DFT results

When Al5GaN6 (aluminum gallium nitride) in P4/mmm, #123 is calculated with PBEsol, the volume is 8.5 Å³ per atom.
We ran PBE on the Ta-Mo-W-Co compound Ta4MoWCo2 in P4/mmm, #123 (+0.75% biaxial strain parallel to (110)) and found that its net moment is 0.26 μB per atom.
We ran HSE06 on an isolated sheet of B2PN (uniaxially strained by +1.6% along a shortest lattice vector) and found that its computed band gap is 2.89 eV.
We ran r2SCAN on Sr2HfPbO6 (strontium hafnium lead oxide) in Fm-3m, #225 (remark: doubtful) and found that its mean electron mass is 0.35 electron masses.
We ran LDA on C14 Os2Y in P6_3/mmc, #194 (-3% biaxial strain parallel to (0001)) and found that its volume is 16.8 Å³ per atom.
We ran PBE on ScIn2AlO6 (scandium indium aluminum oxide) in R3, #146 and found that its energy of formation is -2.39 eV per atom.
When the Pt-Au compound PtAu in R-3m, #166 is calculated with PBEsol, the volume is 15.9 Å³ per atom.
We ran PBE on Pd6GeSi2 in P-6, #174 (+2% axial strain in the [0001] direction) and found that its energy relative to the unstrained cell is 1.184 meV/atom and its uniaxial stress, positive in tension is 1.350 GPa.
We ran SevenNet-l3i5 (machine-learned potential) on Na2SrTa2Te7 (sodium strontium tantalum telluride) in I4/mmm, #139 and found that its lowest optical phonon at the zone centre (negative if imaginary) is -50.55 cm⁻¹.
We ran PBE on Cd2ZnTe3 (cadmium zinc telluride) in P3m1, #156 and found that its density is 5.537 g/cm³, its mean distance to the nearest neighbour is 2.762 Å, its lattice constant a is 4.558 Å, its lattice constant c is 11.22 Å and its mean distance from the Te site to its 4 nearest neighbours is 2.797 Å.
We ran PBEsol on ThGeTe in I4/mmm, #139 and found that its energy of formation is -1.03 eV per atom.
When the Ti-Co compound TiCo in P-6m2, #187 is calculated with LDA, the volume is 12.5 Å³ per atom.
As measured, Ge (Fd-3m) has a volume of 22.63 Å³/atom (diffraction). We ran GFN1-xTB (tight binding) on germanium-I and found that its volume is 24.4 Å³ per atom.
We ran PBE on HgZn5SeTe5 in P3m1 and found that its computed band gap is 0.15 eV.
Experimentally, unstrained LiGaS2 (orthorhombic Pna21) has a band gap of 4.15 eV (single crystal, optical absorption). When LiGaS2 (lithium gallium sulfide) in P2_1, #4 (+3.6% axial strain in the [100] direction) is calculated with PBEsol+D3(BJ), the computed band gap is 2.22 eV.
In the lab, Ba0.5Sr0.5TiO3 (alloy, Pm-3m) shows an optical gap of 3.05 eV (film, spin-coated at 5500 rpm on Si(100), annealed 850 C, reflectance Tauc plot). We ran PBEsol on BaSrTi2O6 (BST50) in R3m, #160 and found that its computed band gap is 2.07 eV.
When TiWS2Se2 in P-6m2, #187 is calculated with LDA, the computed band gap is 0.00 eV.
We ran PBEsol on HfTaN2 (hafnium tantalum nitride) in R3m, #160 and found that its volume is 13.7 Å³ per atom.
Experiment gives RuSe2 (Pa-3) a volume of 17.41 Å³/atom (diffraction). We ran CHGNet 0.3.0 (machine-learned potential) on RuSe2 (ruthenium diselenide) in Pnnm, #58 and found that its volume is 19.0 Å³ per atom.
We ran MACE-MPA-0 (machine-learned potential) on InAlN2 in P3m1 and found that its volume is 13.2 Å³ per atom.
We ran PBEsol on the Hf-Ti-W compound Hf3TiW8 in R3m, #160 (+1.6% axial strain in the [0001] direction) and found that its volume is 17.9 Å³ per atom.
We ran PBE on Hg3Mg2STe4 in Cm, #8 (in the Mg2Cd3STe4 lattice) and found that its mean distance to the nearest neighbour is 2.720 Å and its mean distance from the Hg site to its 4 nearest neighbours is 2.817 Å.
We ran PBEsol on Cs2CdSnBr5Cl in Amm2 (at 4 GPa) and found that its volume is 31.1 Å³ per atom.
We ran r2SCAN on WO3 (tungstic oxide) in Pm-3m, #221 (+0.8% biaxial strain parallel to (001)) and found that its lowest optical phonon at the zone centre (negative if imaginary) is -313.1 cm⁻¹.